Calculated properties

CrN (I4/mmm) / SevenNet-l3i5 (machine-learned potential) / volume per atom: 9.0 Å³/atom; vs expt.: CrN (Fm-3m): volume = 8.92 Å³/atom (diffraction)
tetragonal perovskite BaTiO₃, biaxially strained by -1% in the (100) plane / PBE0 / computed lowest direct band-gap energy E_dir: 4.466 eV; vs expt.: unstrained BaTiO3 (tetragonal, P4mm): smallest direct gap = 3.05 eV (single crystal, 298 K, from k^2 extrapolation, optical absorption edge)